Simulation summary

We ran PBEsol-1/2 on orthorhombic zinc germanium nitride in Pna2_1 (r2SCAN-optimized structure) and found that its theoretical band gap is 3.7 eV. Experimentally, it has a band gap of 3.3 eV (orthorhombic).

When tetragonal lanthanum oxychloride in P4/nmm (r2SCAN-optimized structure) is calculated with r2SCAN0, the theoretical band gap is 6.8 eV.

When α-TeO2 in P41212 (on the r2SCAN structure) is calculated with DD-RSH-CAM with spin-orbit coupling, the theoretical band gap is 4.8 eV. As measured, it has an optical gap of 3.75 eV (α).

When Ni2Mo3O8 in P6_3mc is calculated with LAK, the theoretical band gap is 1.6 eV. In experiments on Ni2Mo3O8 (P63mc), the band gap is 1.7 eV (polar hexagonal A2Mo3O8 (kamiokite type), single crystal, optical transmittance).

When Na2Zn3(SeO3)4 in C2/c (r2SCAN-optimized structure) is calculated with G₀W₀@PBE, the theoretical band gap is 6.1 eV.

When natisite-type Li2TiGeO5 (r2SCAN-optimized structure) is calculated with G₀W₀@r2SCAN, the theoretical band gap is 6.5 eV.

When spinel cobalt(II,III) oxide is calculated with r2SCANh, the theoretical band gap is 2.6 eV.

When BaZnOS in Cmcm (on the r2SCAN structure) is calculated with HSE06, the theoretical band gap is 3.4 eV. When it is measured, the optical gap is 3.9 eV (give or take 0.3, at an unstated temperature, by diffuse-reflectance spectroscopy).

When c-Zr3N4 in I-43d is calculated with HSE06, the theoretical band gap is 1.6 eV. In experiments on Zr3N4 (I-43d), the band gap is 1.6 eV (cubic (c-Zr3N4)).

We ran LC-ωPBE on inverse spinel nickel ferrite in Imma (r2SCAN+U relaxed structure) and found that its theoretical band gap is 7.8 eV.

When orthorhombic lithium thioindate is calculated with B3LYP, the theoretical band gap is 3.5 eV. As measured, LiInS2 (Pna21) has a band gap of 3.57 eV (298 K).

When scheelite-type lithium lutetium fluoride is calculated with r2SCAN, the theoretical band gap is 8.0 eV. Experiment gives LiLuF4 (I41/a) a band gap of 11.0 eV (scheelite).

When parascandolaite (potassium magnesium fluoride) (r2SCAN-optimized structure) is calculated with G₀W₀@r2SCAN, the theoretical band gap is 12.4 eV.

When elpasolite cesium silver bismuth bromide (structure relaxed with r2SCAN+rVV10) is calculated with HSE06, the theoretical band gap is 2.1 eV. Experimentally, Cs2AgBiBr6 (Fm-3m) has a band gap of 2.19 eV (elpasolite (double perovskite), powder, indirect).

When Tl3AsS4 in Pnma is calculated with PBEsol, the theoretical band gap is 1.2 eV. When it is measured, the band gap is 1.8 eV.

We ran revPBE on BaV2O6·H2O in P2_12_12_1 (remark: it relaxed far from the starting structure) and found that its theoretical band gap is 3.0 eV.

We ran RPBE on NaCaB5O6(OH)6·5H2O in P-1 and found that its theoretical band gap is 5.0 eV.

We ran r2SCAN on magnesium aluminate spinel and found that its theoretical band gap is 6.2 eV.

We ran revTPSS on brannerite-type magnesium metavanadate and found that its theoretical band gap is 2.6 eV.

We ran r2SCAN0 on monoclinic copper germanium sulfide and found that its theoretical band gap is 2.4 eV. When it is measured, the band gap is 1.59 eV (exciton photoluminescence).

We ran vdW-DF3-opt2 on 3C-silicon carbide and found that its theoretical band gap is 1.4 eV. In experiments on it, the band gap is 2.2 eV (3C, bulk).

When alpha-CsCl in Pm-3m (on the r2SCAN+rVV10 structure) is calculated with r2SCAN with spin-orbit coupling, the theoretical band gap is 5.8 eV. Measurements on CsCl (Pm-3m) find a band gap of 8.3 eV (CsCl type, mostly low-temperature values).

When potassium metasilicate (K2SiO3) in P2_1/c is calculated with HSEsol, the theoretical band gap is 5.6 eV.

We ran SCAN on lanthanum calcium oxyborate (Ca4LaO(BO3)3) in Cm and found that its theoretical band gap is 4.9 eV.

We ran HSE06 on BaSrTi2O6 in Fm-3m and found that its theoretical band gap is 3.3 eV. Measurements on Ba0.5Sr0.5TiO3 (alloy, Pm-3m) find an optical gap of 3.96 eV (film).

When BaCoF4 in Cmc2_1 is calculated with r2SCAN+D4, the theoretical band gap is 1.9 eV.

We ran B3LYP on RbCu2VS4 in Ama2 and found that its theoretical band gap is 2.5 eV. In the lab, it shows a band gap of 1.45 eV (optical measurement).

When Pb4Ga4GeS12 in P-42_1c is calculated with B3LYP, the theoretical band gap is 3.7 eV. Experiment gives Pb4Ga4GeS12 (P-421c) a band gap of 2.35 eV (optical spectrum).

We ran optB88-vdW on KInSe2 in C2/c and found that its theoretical band gap is 1.4 eV. As measured, KInSe2 (C2/c) has a band gap of 2.71 eV (film, UV/visible spectroscopy).

When pyrochlore neodymium zirconate is calculated with optB88-vdW (remark: 4f levels left out), the theoretical band gap is 3.6 eV.

When double perovskite tricalcium tungstate is calculated with HSE06, the theoretical band gap is 4.8 eV. When Ca3WO6 (P21/c) is measured, the band gap is 3.6 eV (powder, diffuse reflectance).

We ran G₀W₀@r2SCAN on cesium iodate (CsIO3) in R3m (r2SCAN-optimized structure) and found that its theoretical band gap is 5.5 eV. When it is measured, the band gap is 4.2 eV (powder).